Calculations on Co3 Ni2 Pd1 Pt6 (space group P-1, triclinic) with PBEsol yield a volume per atom of 13.4 Å3/atom.
Measurements on GaP (F-43m) find a volume of 20.24 Å³/atom (diffraction). With GFN1-xTB (tight binding), we obtain for gallium(III) phosphide (GaP) (space group P42/mnm, tetragonal) a volume per atom of 23.7 Å3/atom.
Calculations on Nb1 Pd4 Ti1 (space group Pmmm, orthorhombic) with r2SCAN+SOC yield a volume per atom of 15.4 Å3/atom.
Calculations on Nb1 Ni1 (space group Cmcm, orthorhombic) with mTASK yield an electronic DOS in a window of about ±0.2 eV centered on the Fermi energy of 0.979 states/eV per atom and an average electron speed at the Fermi level of 3.005 10⁵ m/s.
With HSE06, we obtain for Hf2 In1 N1 (space group R3m, rhombohedral) an electronic DOS in a window of about ±0.2 eV centered on the Fermi energy of 0.284 states/eV per atom and an average electron speed at the Fermi level of 6.085 10⁵ m/s.
With r²SCAN, we obtain for Hg3 Mo1 N4 (space group Pmn21, orthorhombic) (remark: without LO-TO splitting) a maximum zone-center phonon frequency (no LO-TO splitting) of 822 cm-1.
With r²SCAN, we obtain for Ga1 In2 N1 Sb2 (space group P-4m2, tetragonal) (remark: without LO-TO splitting) a maximum zone-center phonon frequency (no LO-TO splitting) of 358 cm-1.
With PBEsol, we obtain for Cd1 Ir2 Sn2 (space group P-3m1, trigonal) ((0001)-plane biaxial strain: +3%, cell clamped out of plane) an electronic DOS in a window of about ±0.2 eV centered on the Fermi energy of 0.515 states/eV per atom, an energy difference ΔE with respect to the unstrained lattice of 29.26 meV/atom and a direction-averaged in-plane stress σip (positive for tension) of 7.499 GPa.
Calculations on Ni7Al (space group I4/mmm) (+1.5% biaxial strain in the (100) plane) with SCAN yield a magnetization M of 0.49 μB/atom.
With BEEF-vdW, we obtain for Pt1 S1 Se3 Ti1 (space group Pm, monoclinic) (-0.75% (100) biaxial strain) an energy difference ΔE with respect to the unstrained lattice of 1.098 meV/atom and a direction-averaged in-plane stress σip (positive for tension) of -0.960 GPa.
With PBEsol, we obtain for ordered Ti2In0.5Al0.5 (space group P-6m2, hexagonal) (remark: doubtful) a basal-plane ρe-ph at room temperature of 198.2 micro-ohm cm, a phonon-limited resistivity along the c axis at room temperature of 106.6 micro-ohm cm, an electron-phonon mass enhancement parameter λ of 1.106 and an electron mean free path at room temperature of 1.212 nm.
With r²SCAN, we obtain for AlP3 (space group R-3m) an electronic DOS in a window of about ±0.2 eV centered on the Fermi energy of 0.050 states/eV per atom.